First-principles data

Ba3HfTi2O9 [P-3m1] | HSE06 | theoretical energy gap 3.66 eV
HfCuSi2 [P4/nmm], +2.4% biaxial strain in the (001) plane, other dimensions held | HSE06 | theoretical energy gap 0.00 eV
HfZrTi2Ge2Si6 [No. 5] | HSE06 | theoretical energy gap 0.00 eV
cubic BAs [No. 216], -3% uniaxial strain parallel to [001] | LDA | theoretical energy gap 0.53 eV; vs experiment: unstrained BAs (cubic (zinc blende), F-43m): band gap 1.82 eV (single crystal, 300 K, UV-visible absorption)
Cs3TaS2Se2 [No. 42], (001) plane strained biaxially by +2%, remaining dimensions unchanged | HSE06 | theoretical energy gap 3.39 eV
Au4Ag [I4/mmm] | TM | theoretical energy gap 0.00 eV
Li4CuNCl2 [No. 71] | HSE06 | theoretical energy gap 2.53 eV
Cs2SnHgBr6 [No. 148], biaxially strained by +3.6% in the (0001) plane | HISS | theoretical energy gap 1.23 eV
Heusler Co2MnGa | HSE12s | theoretical energy gap 0.00 eV; vs experiment: band gap 0 eV (a metal, no gap)
MgHgS2 [C2/m] | PBEsol | theoretical energy gap 1.57 eV
PtPdSe4 [C2/m], -0.75% biaxial strain in the (100) plane | HSE06+D3(BJ) | theoretical energy gap 0.00 eV
FeAuBi3 [No. 11] | HISS | theoretical energy gap 0.00 eV
Zr2TiS3H3I3 [No. 8] | optPBE-vdW | theoretical energy gap 1.18 eV
Cd3HgSTe3 [No. 6], under an applied pressure of 6 GPa | PBEsol | theoretical energy gap 0.24 eV
Cs2KIrH6 [No. 225] | PBEsol | theoretical energy gap 2.60 eV
zinc-blende BeSe, biaxially strained by -0.5% in the (001) plane | DSH+SOC | theoretical energy gap 3.76 eV; vs experiment: unstrained BeSe (F-43m): band gap 4.0 eV